[PET-MAD-S 1.6+D3(BJ) (machine-learned potential)] tetragonal Na2MgGeS4 (No. 121): bulk modulus = 37 GPa
[DFT (r2SCAN)] wurtzite MgS: bulk modulus = 61 GPa; vs measured: MgS (Fm-3m): bulk modulus 78.9 GPa (powder, high-pressure equation of state)
[PET-OMat-S (machine-learned potential)] trigonal RbAg2TlSe2 (No. 164): bulk modulus = 28 GPa
[PET-OMat-S (machine-learned potential)] Nb2Ru5Co (Pmmm): bulk modulus = 249 GPa
[MACE-MPA-0 (machine-learned potential)] CsNa5As2 (Immm): bulk modulus = 16 GPa
[EAM (force field)] orthorhombic WCuAl (No. 74): bulk modulus = 171 GPa
[PET-OMat-S (machine-learned potential)] W2Co3Cu (R-3m), on the lattice of Nb2Co3Cu: bulk modulus = 203 GPa
[rVV10] trigonal SnReS4 (No. 156): bulk modulus = 49 GPa
[DFT-PBEsol] monoclinic LaRuSnSi (No. 11): bulk modulus = 110 GPa
[PET-OMat-S (machine-learned potential)] GdRu2GeC (Cmcm): bulk modulus = 161 GPa
[DFT (LDA)] trigonal PtAuBi2 (No. 164): bulk modulus = 106 GPa
[DFT-PBEsol] tetragonal Al4GaSb5 (No. 82): bulk modulus = 53 GPa
[DFT-PBEsol] ZrNb2C2 (Immm): bulk modulus = 209 GPa
[DFT-PBEsol] orthorhombic VFeCoNi (No. 47) (remark: doubtful): bulk modulus = 235 GPa
[MACE-MPA-0 (machine-learned potential)] PtNi2CuAl4 (P4mm): bulk modulus = 168 GPa
[DFT-PBEsol] BaCuZn3 (Pm-3m): bulk modulus = 53 GPa